BLYP predicts that GeIn2Na2Se6 (Cc, monoclinic) has a calculated band gap of 1.21 eV. Experimentally, it has a band gap of 2.47 eV (monoclinic).

r²SCANh gives chalcopyrite ZnGeAs2 (I-42d) a calculated band gap of 1.13 eV. In the lab, it shows a band gap of 1.15 eV (chalcopyrite, at Γ).

HSE06 with spin-orbit coupling gives gamma-Si3N4 (Fd-3m) (on the r2SCAN structure) a calculated band gap of 4.75 eV. In the lab, Si3N4 (Fd-3m) shows a band gap of 5.05 eV (γ, spinel, direct).

PBE0 gives B3CsGeO7 (Pna2_1, orthorhombic) a calculated band gap of 7.40 eV. In the lab, it shows a band gap of 5.76 eV.

r²SCAN predicts that farringtonite magnesium phosphate has a calculated band gap of 5.96 eV.

an optimally tuned hybrid with spin-orbit coupling predicts that cesium silver indium chloride double perovskite (Fm-3m, cubic) (structure from r2SCAN with the rVV10 vdW correction) has a calculated band gap of 3.97 eV.

B3LYP predicts that zincochromite (zinc chromite) (based on the r²SCAN + U crystal structure) has a calculated band gap of 4.73 eV.

r²SCANh gives KY(TeO3)2 (Pnma) a calculated band gap of 4.18 eV.

HSE06 gives rock-salt ScN (Fm-3m) a calculated band gap of 0.90 eV. Measurements on it find a band gap of 0.9 eV.

LDA predicts that CdCsSe3Tb (Cmcm, orthorhombic) (remark: 4f levels left out) has a calculated band gap of 1.98 eV. Experiment gives it a band gap of 2.67 eV (single crystal, (010) face).

optB88-vdW gives Fe2GaMn (Fm-3m, cubic) a calculated band gap of 0.00 eV.

HSE06, corrected for spin-orbit coupling predicts that Heusler Ru2HfSn (Fm-3m) has a calculated band gap of 0.33 eV.

HSE06, corrected for spin-orbit coupling gives yellow-phase cesium tin iodide a calculated band gap of 2.55 eV.

LC-ωPBE predicts that AlSb (F-43m) (on the r2SCAN+rVV10 structure) has a calculated band gap of 5.73 eV. Experimentally, AlSb (F-43m) has a band gap of 1.6 eV (sphalerite, 298 K).

r²SCAN0 gives rhombohedral perovskite cesium germanium chloride (structure from r2SCAN with the rVV10 vdW correction) a calculated band gap of 3.28 eV.

B3LYP gives Br9Rb3Sb2 (P-3m1, trigonal) a calculated band gap of 3.11 eV. Experimentally, it has an optical gap of 2.48 eV.

B3LYP gives α-silver orthovanadate a calculated band gap of 2.89 eV.

PBEsol-1/2 predicts that cubic barium zirconate (at the r2SCAN geometry) has a calculated band gap of 5.41 eV. In the lab, it shows a band gap of 5.0 eV (perovskite, powder, optical spectroscopy).

rev-vdW-DF2 gives anosovite-type tantalum(V) nitride a calculated band gap of 1.21 eV.

HSE06 predicts that RbFeMo2O8 (rubidium iron molybdate) (P-3m1, trigonal) has a calculated band gap of 3.92 eV.

PBEsol with its own U and V predicts that Cu4O3 (I41/amd) (on the r2SCAN structure) has a calculated band gap of 1.33 eV. In experiments on Cu4O3 (I41/amd), the band gap is 1.34 eV (film, UV-visible transmission).

PBEsol predicts that vacancy-ordered double perovskite cesium hexabromostannate (Fm-3m, cubic) has a calculated band gap of 1.28 eV.

DD-RSH-CAM with spin-orbit coupling predicts that Rh2S3 (Pbcn) (on the r2SCAN structure) has a calculated band gap of 0.98 eV. When it is measured, the band gap is 0.8 eV (orthorhombic, thermal gap).

r²SCANh predicts that KBiSe2 (R-3m) (on the r2SCAN+rVV10 structure) has a calculated band gap of 1.92 eV. As measured, KBiSe2 (R-3m) has a band gap of 1.09 eV (powder, diffuse reflectance).

HSEsol gives zircon-type yttrium arsenate a calculated band gap of 6.24 eV.

PBE0 gives Cu2ZnSiS4 (copper zinc silicon sulfide) (Pmn2_1, orthorhombic) (at the r2SCAN geometry) a calculated band gap of 3.37 eV. Experiment gives it a band gap of 3.1 eV (wurtz-stannite, indirect, E parallel to c, extrapolated to 0 K).

HSE06 predicts that C (carbon) (Fd-3m, cubic) (at the r2SCAN geometry) has a calculated band gap of 5.29 eV. Measurements on it find a band gap of 5.5 eV (diamond, bulk).

mBJ gives A-type praseodymium(III) oxide (P-3m1, trigonal) (at the r2SCAN geometry) (remark: 4f levels left out) a calculated band gap of 5.12 eV. When it is measured, the optical gap is 3.9 eV (at an unstated temperature, on a single crystal).

DD-RSH-CAM gives delta-erbium(III) sulfide (at the r2SCAN geometry) (remark: 4f levels left out) a calculated band gap of 2.67 eV. Experiment gives it a band gap of 2.58 eV (monoclinic, single crystal).

B3LYP predicts that LiCrGe2O6 (P21/c) has a calculated band gap of 4.65 eV.

HSEsol gives CuFeSe2 (copper iron selenide) (P-42m, tetragonal) a calculated band gap of 1.53 eV.

r²SCANh predicts that olivine-type GeMg2Se4 (at the r2SCAN geometry) has a calculated band gap of 2.45 eV. Experimentally, it has a band gap of 2.02 eV (orthorhombic, single crystal).